Simulation summary

| formula | space group | system | method | remark | result | expt. |
|---|---|---|---|---|---|---|
| Y₁₆Mg₃Ni₄Al | R3m | - | r2SCAN, with independent particles | - | optical constant k of the film at 193 nm 1.75; film refractive index at 193 nm 0.94; absorber thickness for OD = 3 at λ = 193 nm 65 nm | - |
| anti-ThCr2Si2-type La₂BiO₂ | - | (105) face | DFT-r2SCAN | perhaps lowered by a distortion | surface energy σ 0.81 J/m² | - |
| Bi₂Al₄O₉ | Pbam | - | DFT-HSE06 | - | calculated minimum vertical gap between the valence and conduction bands 4.19 eV; crystal density 6.21 g/cc; formation energy with respect to competing phases -27 meV per atom | density 6.12 g/cm³ |
| Ni₂CuSi₄ | R-3m | - | DFT-r2SCAN | - | net magnetic moment μ 0.00 μB/atom | - |
| K₂Nb₃Cl₉ | C2/m | - | DFT-HSE06 | - | net magnetic moment μ 0.00 μB/atom | - |
| 3R-copper gallium oxide | - | - | DFT-r2SCAN | - | Λ at κ_cum/κL = 0.5 (r2SCAN phonon BTE, 300 K) 120.3 nm; 4ph scattering rate Γ_4ph normalised by the total rate for heat-carrying modes at 300 K (BTE with r2SCAN force constants) 15.1 % | - |
| Zr₃ON | R-3 | - | DFT-r2SCAN | - | ΔEf -1.95 eV atom⁻¹ | - |
| La4Ti5Si4O22 | C2/m | (11-2) surface | DFT-r2SCAN | - | surface energy σ 1.28 J/m² | - |
| InGeTe3 | R-3 | temperature: 300 | Boltzmann equation in r2SCAN+rVV10 | - | average lattice thermal conductivity at 300 K (r2SCAN+rVV10) 1.78 W/mK; lattice thermal conductivity along the least conductive direction at 300 K (BTE, r2SCAN) 0.72 W/mK; lattice thermal conductivity anisotropy ratio κ_max/κ_min at 300 K (BTE, r2SCAN) 3.21; mean relative phonon linewidth at 300 K (BTE, r2SCAN) 2.64 %; proportion of κL due to wave-like phonon tunnelling at 300 K (Boltzmann equation, r2SCAN) 5.66 % | thermal conductivity 0.75 W/(m K) (polycrystal, 95% dense, 295 K, laser flash) |
| Ni4Ga3Ge | R3 | (21-31) surface, no spin | DFT-r2SCAN | - | surface energy σ 1.41 J/m² | - |
| SrPd₄As₂ | Cmmm | - | DFT-r2SCAN | - | atomic volume 18.6 Å³ per atom | - |
| MgBeTe₂ | Pna2₁ | - | an optimally tuned hybrid (PBE-based) | - | tuned fraction of short-range exact exchange 39.2 %; Wannier spread Ω of the orbital used for tuning 2.95 Å² | - |